Calculations on rhombohedral B₂HfO₆Pb (space group R3̄, #148) with DFT-LDA yield an average volume per atom of 11.7 Å3/atom.
With GGA-PBEsol, we obtain for tetragonal cadmium aluminate (space group P4̄2m, #111) a calculated minimum direct band gap of 2.430 eV.
Calculations on tetragonal Fe-Pt-Ni compound Fe₄Pt₅Ni (space group P4/mmm, #123) (at 3 GPa) with r2SCAN meta-GGA yield a DOS within ~0.2 eV of EF of 0.762 states/eV per atom, a spin polarization P close to the Fermi level of -61.75 % and a largest on-site spin moment of 3.240 μB.
With GGA-PBEsol, we obtain for trigonal CN₅Ti₃W₃ (space group P3m1, #156) a DOS within ~0.4 eV of EF of 0.436 states/eV per atom.
With LAK, we obtain for orthorhombic HgMg₂Se₂Te (space group Cmc2₁, #36) (remark: doubtful: it includes the strain energy of another functional's geometry) a formation energy per atom of -0.87 eV/atom.
With r²SCAN+D3(BJ), we obtain for triclinic C₁₀H₁₆O₅ (space group P1, #1) (at 0.5 GPa) an average volume per atom of 7.8 Å3/atom. Experimentally, C10H16O5 (P1) at ambient pressure has a volume of 8.60 Å³/atom (200 K, diffraction).
Calculations on δ-NbNi₃ (ε = -3% along [100], all other strain components zero) with r²SCAN+rVV10 yield a calculated band gap of 0.00 eV.
With rev-vdW-DF2, we obtain for monoclinic MoS₄Se₂Sn₂ (space group C2/m, #12) (+2% biaxial strain parallel to (001)) a net spin moment of 0.09 μB/atom.
With AM05, we obtain for orthorhombic Ag-Cu-Al compound Ag₃CuAl₂ (space group Amm2, #38) (remark: doubtful: it includes the strain energy of another functional's geometry) a formation energy per atom of -0.09 eV/atom.
With r2SCAN meta-GGA, we obtain for rhombohedral Ca-Y-In compound CaY₃In₈ (space group R3m, #160) a theoretical density of 6.659 g/cm^3, an average distance from each atom to its closest neighbor of 3.157 Å, a lattice parameter a of 6.011 Å, a c-axis lattice parameter of 29.30 Å and an average distance from the In site to its 6 nearest neighbors of 3.000 Å.
Calculations on C16H8Br2N2O2 (space group P21/c) with r²SCAN+D3(BJ) yield a reciprocal of the direction-averaged inverse hole effective mass of 4.409 m0.
With rSCAN, we obtain for tetragonal Zr-Nb-Ga compound ZrNbGa (space group I4/mmm, #139) (uniaxial [110] strain of +3%) a calculated band gap of 0.00 eV.
Calculations on trigonal Ba₅O₁₅Sb₃Ta (space group P3m1, #156) with r2SCAN meta-GGA yield a theoretical density of 7.083 g/cm^3, an average distance from each atom to its closest neighbor of 2.101 Å, a lattice parameter a of 5.799 Å, a c-axis lattice parameter of 11.86 Å and an avg. 1NN shell distance (Ba site) of 2.756 Å.
Calculations on trigonal Nb-Mn-Co compound NbMn₈Co₃ (space group P3m1, #156) with HSE12s (remark: doubtful: the cell isn't fully relaxed) yield a calculated band gap of 0.00 eV.
With GGA-PBEsol, we obtain for monoclinic ruthenium palladium germanide RuPd₃Ge₄ (space group Pm, #6) a DOS within ~0.2 eV of EF of 0.347 states/eV per atom.
Calculations on hexagonal beryllium aluminum phosphide BeAl₂P₂ (space group P6₃/mmc, #194) with HSE06 hybrid DFT yield a DOS within ~0.2 eV of EF of 0.054 states/eV per atom.
Calculations on rhombohedral Ag₃AsO₃ (space group R3c, #161) (-0.75% biaxial strain parallel to (0001)) with r2SCAN meta-GGA yield a lattice strain perpendicular to the (0001) planes of 0.801 %.
Calculations on rhombohedral BN₂Sc (space group R3m, #160) with r2SCAN meta-GGA yield a minimum optical phonon frequency ω_min at the Γ point (imaginary modes negative) of 110.9 1/cm.
Calculations on monoclinic W-Nb compound W₉Nb₂ (space group C2/m, #12) with GGA-PBEsol yield a DOS within ~0.4 eV of EF of 0.417 states/eV per atom.
Calculations on trigonal sodium lead tantalum oxide NaPb₃Ta₂O₉ (space group P3̄m1, #164) with r2SCAN meta-GGA yield a theoretical density of 9.186 g/cm^3, an average distance from each atom to its closest neighbor of 2.129 Å, a lattice parameter a of 5.799 Å, a c-axis lattice parameter of 7.140 Å and an average distance from the Pb site to its 12 nearest neighbors of 2.917 Å.
Calculations on cubic Ta-Mo-Mn compound Ta₂MoMn (space group Fm3̄m, #225) with rSCAN yield a DOS within ~0.2 eV of EF of 0.703 states/eV per atom and an avg. Fermi velocity vF of 4.547 10⁵ m/s.
With HSE06 hybrid DFT, we obtain for tetragonal sodium nickel oxide Na₃NiO₂ (space group P4₂/mnm, #136) (spins antiparallel between neighbouring (001) planes) a net spin moment of 0.00 μB/atom.
Calculations on trigonal NbSe₂Te₄W₂ (space group P3m1, #156) with HSE06 hybrid DFT (remark: doubtful: it includes the strain energy of another functional's geometry) yield a formation energy per atom of -0.40 eV/atom.
Calculations on monoclinic sodium mercury selenide NaHgSe (space group C2/m, #12) (uniaxial [001] strain of -1%) with HSE06 hybrid DFT yield a calculated minimum direct band gap of 1.933 eV and a reciprocal of the direction-averaged inverse hole effective mass of 0.453 m0.
Calculations on monoclinic AlBGaSb₃ (space group Cm, #8) with HSE03 yield an electron effective mass m* of 0.21 m0.
With EAM (force field), we obtain for Fe10CoPt (space group P-1) a minimum optical phonon frequency ω_min at the Γ point (imaginary modes negative) of 105.7 1/cm.
Calculations on rock-salt barium monoxide (space group Fm3̄m, #225) with r2SCAN meta-GGA yield a lattice parameter a of 5.542 Å, a theoretical density of 5.982 g/cm^3 and an average distance from each atom to its closest neighbor of 2.771 Å. When it is measured, a = 5.52 Å (powder, X-ray diffraction) and the density is 6.09 g/cm³ (halite, calculated from molar volume).
Calculations on hexagonal magnesium sulphide (space group P6₃mc, #186) with GGA-PBEsol yield a reciprocal of the direction-averaged inverse hole effective mass of 0.745 m0.
Calculations on trigonal strontium metaniobate (space group P3̄1m, #162) (-0.8% biaxial strain parallel to (0001)) with GGA-PBEsol (remark: doubtful) yield a reciprocal of the direction-averaged inverse hole effective mass of 3.600 m0.
Calculations on cubic Ti-Pt-Pb compound TiPtPb (space group F4̄3m, #216) with EAM (force field) yield a K0 of 104 GPa.
Calculations on monoclinic C₈H₄N₂ (space group P2₁/c, #14) (at 2 GPa) with HSE06+D3 yield an average volume per atom of 10.1 Å3/atom. In experiments on C8H4N2 (P21/c) at ambient pressure, the volume is 11.77 Å³/atom (293 K, diffraction).
Calculations on orthorhombic C₄Hf₅P (space group Immm, #71) with r2SCAN meta-GGA yield an elastic Debye temperature θD of 517.8 K.